When TaK<sub>3</sub>TeSe<sub>3</sub> (R3m, No. 160) is calculated with r²SCAN+rVV10, the heat of formation is -1.2 eV/atom. We ran r2SCAN on IrErGe (Pnma, No. 62) and found that its principal EFG component V<sub>zz</sub> at the Ge site is 4.45 ×10²¹ V/m², its electric field gradient asymmetry η at the germanium nucleus is 0.53, its modulus of the germanium nuclear quadrupole coupling e²Qq/h is 21.1 MHz and its highest-frequency Ge NQR line is 3.44 MHz. We ran r2SCAN on ZnNdSbO (P4/nmm, No. 129) and found that its cell volume per atom is 21 Å³ per atom. When PdTl<sub>2</sub>Br<sub>2</sub>Cl<sub>2</sub> (Cmmm, No. 65) is calculated with r²SCAN+rVV10, the electron m* (∥ a) is 0.47 mₑ, the electron effective mass along [010] is 0.63 mₑ and the electron mass parallel to the c-axis is 3.4 mₑ. We ran r2SCAN on Al<sub>4</sub>Ga<sub>3</sub>AgLa<sub>2</sub> (P-4m2, No. 115) and found that its ε<sub>2</sub>^inter(3 eV) is 21 and its ε<sub>2</sub>^inter(5 eV) is 7.1. We ran r2SCAN on CuRhSr<sub>2</sub> (Amm2, No. 38) and found that its unscreened Drude plasma energy is 2.30 eV, its lowest bare plasma energy over all polarisations is 1.86 eV, its energy of the lowest plasmon mode is 6.06 eV, its plasmonic quality factor −ε<sub>1</sub>/ε<sub>2</sub> at 633 nm is 0.04, its solar-weighted absorptance of an optically thick sample is 50 % and its light transmittance τ<sub>v</sub> of a 10 nm layer is 37 %. We ran r²SCAN+U on Ba2CoTeO6 (C2/m) and found that its heat of formation is -2.2 eV/atom. We ran r2SCAN on manganese aluminum germanide (Pnma, No. 62) and found that its cell volume per atom is 14 Å³ per atom. As measured, MnAlGe (P4/nmm) has a volume of 15.15 Å³/atom (diffraction). We ran r2SCAN on La8PtAu2 (C2/m) and found that its nearest-neighbour La–Au distance is 3.01 angstrom and its nearest-neighbour La–Pt distance is 3.09 angstrom. We ran r2SCAN on the 99Ru Mössbauer spectrum of Ru<sub>4</sub>ThY<sub>3</sub> (R-3m, No. 166) and found that its site-averaged isomer shift δ<sub>IS</sub> (rel. to Ru metal) is -0.21 mm/s. When AlLa<sub>2</sub>Si (P2<sub>1</sub>/m, No. 11) is calculated with r2SCAN, the intraband plasma frequency is 2.07 eV, the rms band velocity at the Fermi level is 3.35 ×10⁵ m/s, the interconnect figure of merit ρλ is 40.8 ×10⁻¹⁶ Ω m², the plasma frequency along the direction where it is lowest is 0.92 eV, the plasma frequency along the direction where it is highest is 2.94 eV and the ρ<sub>0λ</sub> along the best axis is 21.8 ×10⁻¹⁶ Ω m². We ran r2SCAN on cadmium thiogermanate (Cc, No. 9) and found that its electron effective mass at 9° from [10−1] is 0.22 mₑ and its electron effective mass perpendicular to that direction is 0.24 mₑ. We ran r2SCAN on EuLi<sub>2</sub>GeSeS<sub>3</sub> (Cm, No. 8) and found that its number of 4p electrons per selenium atom in filled states is 4.7, its VBM-referenced center of mass of the occupied Se 4p partial DOS is -3.66 eV, its number of 3p electrons per sulfur atom in filled states is 4.8 and its VBM-referenced center of mass of the occupied S 3p partial DOS is -4.02 eV. When Bi<sub>3</sub>Ag<sub>3</sub>GeS<sub>8</sub> (R-3m, No. 166) is calculated with r2SCAN, the elastic modulus c<sub>11</sub> is 111 GPa, the elastic modulus c<sub>12</sub> is 45.2 GPa, the elastic modulus c<sub>13</sub> is 43.7 GPa, the elastic modulus c<sub>33</sub> is 75.8 GPa, the elastic modulus c<sub>44</sub> is 12.9 GPa and the elastic modulus c<sub>14</sub> is -1.3 GPa. We ran r²SCAN+rVV10 shifted to the HSE06 gap on CsRbS<sub>2</sub>H<sub>2</sub> (Pm, No. 6) and found that its direct-transition absorption onset at α = 1 × 10⁴ cm⁻¹ is 4.29 eV, its calculated E<sub>onset</sub> − E<sub>g</sub> is 0.06 eV, its direct-transition absorption onset at α = 10 × 10⁴ cm⁻¹ is 5.00 eV, its direct absorption coefficient at 589 nm is 0.00 per μm and its ideal solar cell efficiency for a 0.5 μm thick absorber with direct absorption only is 0.0 %. We ran r²SCAN shifted to the HSE06 gap on InLi<sub>4</sub>F<sub>7</sub> (F-43m, No. 216) and found that its long-wavelength index of refraction is 1.35, its optical permittivity ε<sub>opt</sub> is 1.83, its index of refraction n for 589 nm light is 1.36, its Abbe coefficient is 95, its direct-transition absorption onset at α = 1 × 10⁴ cm⁻¹ is 8.37 eV and its calculated E<sub>onset</sub> − E<sub>g</sub> is 0.26 eV.